First-principles data

Cr₂AsO₆ (space group P4₂/mnm, #136) by r2SCAN -> formation energy per atom -1.9 eV per atom
SrAgP (space group P63/mmc) by a fit to the RPA's screening (on r2SCAN's bands) -> range-separation parameter μ 1.26 Å⁻¹
RbOH·H₂O (space group Cm, #8) by r2SCAN+D3 -> density 2.94 g/cc, energy relative to the most stable decomposition products -48 meV/atom
Sr₂CuO₃ (space group Immm, #71) by r2SCAN linear response, mean field -> T_N^MFA (linear response) 470 K
Ni(NH3)2Cl2 (space group Cm) by r2SCAN+rVV10 -> formation energy per atom -0.6 eV per atom
CuPdPtS3 (space group Imm2) by r2SCAN -> formation energy per atom -0.4 eV per atom
Li₂PoBr₆ (space group P3̄1m, #162) by r2SCAN+rVV10 -> net magnetic moment μ 0.0 μB per atom
CaPbF₄ (space group I4₁/amd, #141) by r2SCAN -> elastic shear modulus 31 GPa, Young's modulus of elasticity 83 GPa
Cs₂HgPtF₆ (space group Fm3̄m, #225) by r2SCAN -> density 5.93 g/cc, energy relative to the most stable decomposition products 87 meV/atom, atomisation energy per atom 3.38 eV per atom
MnO(OH) (space group Pna2₁, #33) by r2SCAN+rVV10 -> theoretical smallest valence-to-conduction band separation at the same k-point 0.25 eV
double perovskite Ca₃WO₆ by r2SCAN+U -> density 5.17 g/cc, energy relative to the most stable decomposition products 8 meV/atom
KSmPdO3 (space group C2/m) by r2SCAN -> average volume per atom 15 Å3/atom [observed: volume = 15.23 Å³/atom (294 K, diffraction)]
Se₂S₁₀ (space group C2/m, #12) by r2SCAN+D4 -> formation energy per atom 0.0 eV per atom
Ba₂InSbSe₅ (space group Cmc2₁, #36) by r2SCAN -> formation energy per atom -1.4 eV per atom
Bi₂HgO₂Se₂ (space group C2/m, #12) by HSE06+D3 -> formation energy per atom -0.8 eV per atom
W2MoO6 (space group P42/mnm), transition: Curie by PBE+U linear response, mean field -> mean-field Curie temperature from linear-response theory 529 K
P3H5F10 (space group P1) by r2SCAN+D4 -> density 2.13 g/cc, energy relative to the most stable decomposition products -2 meV/atom
MoCl₃ (space group R3̄c, #167) by r2SCAN+U+rVV10 -> theoretical smallest valence-to-conduction band separation at the same k-point 2.43 eV
Na₅Hg₂ (space group C2/c, #15) by PBE -> net magnetic moment μ 0.0 μB per atom
EuHgPb (space group P6₃mc, #186) by r2SCAN+rVV10 -> bulk modulus B 47 GPa
Sc₃Zr₅Co₄Si₈ (space group Pm, #6) by r2SCAN -> density 5.48 g/cc, energy relative to the most stable decomposition products -3 meV/atom, atomisation energy per atom 5.71 eV per atom, D(EF) 0.39 per eV per atom
MnNi₂P₂ (space group P4̄m2, #115) by r2SCAN+rVV10 -> net magnetic moment μ 0.5 μB per atom
Na₅Ni₃F₁₈ (space group C2, #5) by r2SCAN+U -> average volume per atom 13 Å3/atom
Be2Fe(PO4)2 (space group P-3), element: Fe by r2SCAN+U+V (U and V by linear response) -> r2SCAN+U+V max. site moment 3.59 μB
layered perovskite Sr₂TiO₄, element: Ti by PBEsol+U+V -> average linear-response Hubbard U 6.02 eV, average metal–ligand intersite Hubbard V from linear response 1.48 eV, d-projected weight at the valence-band maximum (VBM) within PBEsol+U+V 0.0 %
LuNbOs₂ (space group P4/mmm, #123) by r2SCAN -> average volume per atom 17 Å3/atom
Cu₂O(SeO₃) (space group R3m, #160) by r2SCAN -> theoretical smallest valence-to-conduction band separation at the same k-point 0.72 eV [observed: Cu2O(SeO3) (cubic chiral, P213): band gap = 2.5 eV (single crystal, 15 K, spectroscopic ellipsometry)]
Co₂TaWTe₂ (space group R3m, #160) by r2SCAN+rVV10 -> density 9.77 g/cc, energy relative to the most stable decomposition products 196 meV/atom, atomisation energy per atom 5.35 eV per atom, D(EF) 0.42 per eV per atom
AlBO₃ (space group Pna2₁, #33) by r2SCAN -> theoretical smallest valence-to-conduction band separation at the same k-point 7.26 eV
GdIrBi (space group Pnma, #62) by r2SCAN -> density 13.49 g/cc, energy relative to the most stable decomposition products 124 meV/atom, atomisation energy per atom 5.13 eV per atom, D(EF) 0.51 per eV per atom
FeO(OH) (space group P2₁3, #198) by r2SCAN+U -> average volume per atom 8 Å3/atom [observed: FeO(OH) (Cmc21): volume = 9.31 Å³/atom (diffraction)]
CaUO₄ (space group Cmmm, #65), non-spin-polarized by r2SCAN -> bulk modulus B 115 GPa